Simulation summary

formula, space group, theory, remark, volume per atom [Å³ per atom], lab value
CuLaGe2, "Cmcm, No. 63", PET-MAD-S 1.6 (machine-learned potential), -, 20.0, -
Mg4CdTe5, R3m, r2SCAN, -, 34.0, -
AgNiMg2, "Fm-3m, No. 225", PET-OMat-S (machine-learned potential), -, 16.2, -
SbVO4, "P2_1/c, No. 14", SevenNet-0 (machine-learned potential), not the ground state, 11.5, -
PtLaBN, "P4/nmm, No. 129", PET-OMAD-S (machine-learned potential), -, 14.4, -
K2AgAuZrTe4, C222, SCAN+rVV10, -, 32.0, -
HgRb, "P-1, No. 2", PBEsol, -, 40.6, -
Co5Ni4CuAg2, Cm, MACE-MPA-0 (machine-learned potential), -, 12.3, -
InNi2PdSb, "P3m1, No. 156", r2SCAN+rVV10, -, 16.2, -
InZrSeS, "R3m, No. 160", PBEsol, -, 22.6, -
PbCsIBr2, "Cmc2_1, No. 36", LDA, -, 37.4, -
TiSi2-type TiGe2, -, PBEsol, -, 15.5, volume = 15.97 Å³/atom (diffraction)
Zn3Tl2Se6, R3, PET-OMat-S+D3(BJ) (machine-learned potential), -, 25.8, -
NbSi2C3, Imm2, PBEsol, -, 11.5, -
Heusler GaNi2V, -, PBEsol, -, 11.8, volume = 12.23 Å³/atom (diffraction)
1T-PtSe2, -, r2SCAN+D3(BJ), -, 20.9, volume = 20.18 Å³/atom (diffraction)